DFT results

r2SCAN+rVV10 predicts that PbFCl-type bismuth oxide bromide has a net spin moment of 0.00 Bohr magnetons per atom.
rev-vdW-DF2 gives ScIn2Te4 [R-3m] a net spin moment of 0.00 Bohr magnetons per atom.
r²SCAN predicts that Ti₂Ga₃ [P4/m, no. 83] has a net spin moment of 0.00 Bohr magnetons per atom.
r²SCAN gives HfZnAl [Cmmm, no. 65] a net spin moment of 0.00 Bohr magnetons per atom.
r²SCAN gives Sc₅Ru₁₉P₁₂ [P-62m, no. 189] a net spin moment of 0.00 Bohr magnetons per atom.
r2SCAN+rVV10 predicts that NaErP₂S₆ [P-1, no. 2] (remark: 4f moments left out) has a net spin moment of 0.00 Bohr magnetons per atom.
HSE06+D3 gives AlSiCN [P3m1, no. 156] a net spin moment of 0.00 Bohr magnetons per atom.
HSE gives Sr₂GaGeP [P2₁/m, no. 11] a net spin moment of 0.00 Bohr magnetons per atom.
r²SCAN gives FeCo₄Al₃ [P4/mmm, no. 123] (remark: the magnetic order is undecided) a net spin moment of 0.68 Bohr magnetons per atom.
r2SCANh predicts that Bi₁₆Sc₁₅InO₄₈ [R3, no. 146] has a net spin moment of 0.00 Bohr magnetons per atom.
r2SCAN+rVV10 gives ZnHf(BO₃)₂ [R-3, no. 148] a net spin moment of 0.00 Bohr magnetons per atom.
HSE gives Li₂ZnSnS₄ [Pc, no. 7] a net spin moment of 0.00 Bohr magnetons per atom.
r2SCAN+rVV10 gives (NH₄)₂PtCl₆ (ammonium chloroplatinate) [Fm-3m, no. 225] a net spin moment of 0.00 Bohr magnetons per atom.
r²SCAN gives inverse spinel magnesium gallate [Imma, no. 74] a net spin moment of 0.00 Bohr magnetons per atom.
r²SCAN predicts that TiVGeC [P-3m1] has a net spin moment of 0.00 Bohr magnetons per atom.
r2SCAN+rVV10 gives TaS (tantalum monosulfide) [P-6m2, no. 187] a net spin moment of 0.00 Bohr magnetons per atom.
DFT-LDA predicts that Ti3GaO [Cmcm] has a net spin moment of 0.00 Bohr magnetons per atom.
r²SCAN gives Sr₅Ge₂N₆ [P2₁2₁2₁, no. 19] a net spin moment of 0.00 Bohr magnetons per atom.
r²SCAN predicts that TiAg₂ [P4/nmm, no. 129] has a net spin moment of 0.00 Bohr magnetons per atom.
r²SCAN predicts that SrMgSn [Pnma] has a net spin moment of 0.00 Bohr magnetons per atom.
r2SCAN+D4 predicts that Bi₂SbSe₃ [P-3m1, no. 164] has a net spin moment of 0.00 Bohr magnetons per atom.
r²SCAN predicts that Sm₃Ni₃Sb₄ [I-43d, no. 220] (remark: 4f moments left out) has a net spin moment of 0.00 Bohr magnetons per atom.
r²SCAN predicts that GaTa4Te4Se4 [F-43m] (remark: the magnetic order is undecided) has a net spin moment of 0.07 Bohr magnetons per atom.
GGA-PBEsol gives Ti2Se [Pnnm] a net spin moment of 0.00 Bohr magnetons per atom.
r²SCAN gives BaMg2Au3 [Cmcm] a net spin moment of 0.00 Bohr magnetons per atom.
r2SCAN+D3 gives 1T-chromium ditelluride (remark: the magnetic order is undecided) a net spin moment of 0.85 Bohr magnetons per atom. As measured, it has a saturation moment per atom of 0.5667 μB.
r2SCAN+rVV10 gives GeTe₂ (germanium ditelluride) [P2₁/c, no. 14] a net spin moment of 0.00 Bohr magnetons per atom.
r2SCAN+rVV10 gives CuZn₂GaSe₄ [I-4, no. 82] a net spin moment of 0.00 Bohr magnetons per atom.
r²SCAN predicts that CaZrSb [I4/mmm, no. 139] has a net spin moment of 0.00 Bohr magnetons per atom.
r2SCAN+rVV10 gives Bi₇NbSb₂₄S₄₈ [Cm, no. 8] (remark: the magnetic order is undecided) a net spin moment of 0.01 Bohr magnetons per atom.
r2SCAN+rVV10 gives Cs2O2 [Immm] a net spin moment of 0.00 Bohr magnetons per atom.
r2SCANh gives Ag15CuCd8Si8S32 [P1] a net spin moment of 0.00 Bohr magnetons per atom.